{"compound": "CuBiCl4", "space_group": "R-3m, #166", "method": "DFT (PBE)", "V/N [Å^3/atom]": 25.1}
{"compound": "LiZr2NiIn", "space_group": "Cmmm, #65", "method": "DFT (PBE)", "V/N [Å^3/atom]": 18.5}
{"compound": "Cu2InGaO4", "space_group": "P-3m1, #164", "method": "DFT (PBE)", "V/N [Å^3/atom]": 12.7}
{"compound": "Ru2Co2Ni", "space_group": "R3m, #160", "method": "DFT (PBEsol)", "V/N [Å^3/atom]": 11.8}
{"compound": "SnWO5", "space_group": "Pm, #6", "method": "PET-OMat-S (machine-learned potential)", "V/N [Å^3/atom]": 14.2}
{"compound": "Ca2SiN2Cl2", "space_group": "C2/m", "system": "at 2 GPa", "method": "PET-MAD-S 1.6 (machine-learned potential)", "V/N [Å^3/atom]": 19.2}
{"compound": "Au2Ni3Sn2", "space_group": "C2/m, #12", "system": "-0.75% [001] uniaxial strain", "method": "DFT (PBE)", "V/N [Å^3/atom]": 17.5}
{"compound": "Ag", "space_group": "Fm-3m", "method": "EAM (force field)", "V/N [Å^3/atom]": 17.1, "measured": "volume = 17.05 Å³/atom (293 K, diffraction)"}
{"compound": "Hf3TaC4", "space_group": "Pm-3m, #221", "method": "DFT (r2SCAN)", "V/N [Å^3/atom]": 12.0}
{"compound": "Li2LaSn", "space_group": "Fm-3m, #225", "method": "DFT (r2SCAN)", "V/N [Å^3/atom]": 21.8}
{"compound": "Mg2CdZnO4", "space_group": "Pm, #6", "system": "-1% (001) biaxial strain", "method": "SevenNet-l3i5 (machine-learned potential)", "V/N [Å^3/atom]": 13.3}
{"compound": "ZrCl4", "space_group": "P2/c", "method": "PBE+D3(BJ)", "V/N [Å^3/atom]": 27.6, "measured": "volume = 27.82 Å³/atom (diffraction)"}
{"compound": "InAl5As6", "space_group": "P3m1", "method": "PET-OMAD-S+D3(BJ) (machine-learned potential)", "V/N [Å^3/atom]": 23.0}
{"compound": "MoTiS4", "space_group": "P-3m1, #164", "system": "-1.5% (0001) biaxial strain", "method": "GFN1-xTB (tight binding)", "remark": "doubtful: it relaxed to a cell whose proportions differ from the given one's by over 8%", "V/N [Å^3/atom]": 17.2}
{"compound": "Ti2NiAl5", "space_group": "P2", "system": "at 4 GPa", "method": "DFT (PBEsol)", "V/N [Å^3/atom]": 14.5}
{"compound": "CdO", "space_group": "P4/nmm", "method": "DFT (LDA)", "V/N [Å^3/atom]": 13.1, "measured": "CdO (Fm-3m): volume = 12.94 Å³/atom (diffraction)"}
{"compound": "Hg2TeS", "space_group": "P4/mmm", "system": "at 1 GPa", "method": "PET-OMat-S (machine-learned potential)", "V/N [Å^3/atom]": 25.3}
{"compound": "KLaTe2", "space_group": "R-3m", "method": "DFT (LDA)", "V/N [Å^3/atom]": 36.2, "measured": "volume = 38.36 Å³/atom (diffraction)"}
{"compound": "ScVAs2I2", "space_group": "Cm", "method": "PBE+D3(BJ)", "V/N [Å^3/atom]": 27.3}
{"compound": "PbZnSiS4", "space_group": "R3m, #160", "system": "under 6 GPa pressure", "method": "optB88-vdW", "V/N [Å^3/atom]": 20.6}
{"compound": "Pt3PdGeSi3", "space_group": "Pm, #6", "system": "+1% [100] uniaxial strain", "method": "SevenNet-l3i5 (machine-learned potential)", "V/N [Å^3/atom]": 15.8}
{"compound": "InBN2", "space_group": "P3m1, #156", "method": "LAK", "V/N [Å^3/atom]": 10.9}
{"compound": "Hf4AuAgAl6", "space_group": "C2/m, #12", "system": "-2% (001) biaxial strain", "method": "DFT (PBEsol)", "V/N [Å^3/atom]": 16.6}
{"compound": "ordered CdSe0.25Te0.75", "space_group": "P3m1, #156", "method": "RPBE", "V/N [Å^3/atom]": 36.7}